Calculated properties

Within r2SCAN meta-GGA, W on the Fe site (W_Fe) (next to 4 Fe and 4 Ga) in D03 GaFe3 (substituted fraction x = 1/24) is found to have a density of states within about 0.4 eV of the Fermi level of 0.698 states/eV per atom, a spin polarisation near the Fermi level of -49.63 %, a net spin moment of the cell of 58.09 μB and a largest spin moment on one atom of 2.788 μB. the Zn2IrGe(0001) surface (space group P63/mmc) (8.2 Å thin film) was studied in MACE-MPA-0 (machine-learned potential), where its surface energy equals 1.05 J/m². In4ScY2La (space group R-3m) was studied in PET-OMAD-S (machine-learned potential), where its volume equals 25.6 Å³ per atom. Within r2SCAN+rVV10, Sb substituting for S (next to 3 Cd and 1 Mg) in Mg2Cd3HgS6 (space group Cm) (1 in 18) is found to have a net spin moment of the cell of 1 μB and a largest spin moment on one atom of 0.305 μB. rock-salt TaC was studied in r2SCAN meta-GGA, where its volume equals 11.2 Å³ per atom. Experiment gives TaC (Fm-3m) a volume of 11.04 Å³/atom (diffraction). Within r2SCAN+D3(BJ), the neutral Mo vacancy (V_Mo) (next to 6 S) in Mo3NbS7Se (space group Cm) (supercell size: 24 atoms) (remark: doubtful: the cell, or its vacuum, may be too small for this result) is found to have a density of states within about 0.4 eV of the Fermi level of 0.142 states/eV per atom. Te on the S site (Te_S) in GeS2 (space group I-42d) (with 5% tellurium) was studied in DFT (PBEsol), where its theoretical widest gap near the Fermi level equals 1.696 eV and its theoretical gap between filled and empty levels equals 1.696 eV. Experiment gives undoped GeS2 (phase not stated) a band gap of 3.4 eV. Within HSE06 hybrid DFT, InCo2Y (space group Pmma) is found to have a net moment of 0.92 μB per atom. Within r2SCAN+rVV10, the (110) surface of Mg4Pd5Au (space group P4/mmm) (6.8 Å film) is found to have a surface energy of 1.38 J/m². Within HSE06 hybrid DFT, neutral Ru on the Hf site (Ru_Hf) (13-fold site) in Al2RuHf6 (space group P-62m) (supercell size: 27 atoms) is found to have a density of states within about 0.4 eV of the Fermi level of 0.660 states/eV per atom. Within DFT (PBEsol), Sr5MgIn4 (space group P4/mmm) is found to have a bulk modulus of 29 GPa. Neutral interstitial C (C_i) in ordered Hf0.25Zr0.75 (space group Pmm2) (supercell size: 32 atoms) was studied in mBEEF, where its density of states within about 0.4 eV of the Fermi level equals 0.910 states/eV per atom. Within Stillinger-Weber (force field), Zn4HgSTe4 (space group Imm2) is found to have a volume of 27.5 Å³ per atom. the W5Ta6Ti(001) surface (space group Immm) (6.8 Å thin film) was studied in r2SCAN meta-GGA, where its surface energy equals 3.08 J/m². the Zn2Sc(10-10) surface (space group P63/mmc) (13.5 Å thin film) was studied in optPBE-vdW, where its work function equals 3.61 eV. A neutral Sb-on-As antisite in In4AsSb3 (space group P-1) (32-atom cell) was studied in HSE06 hybrid DFT, where its density of states within about 0.4 eV of the Fermi level equals 0.472 states/eV per atom.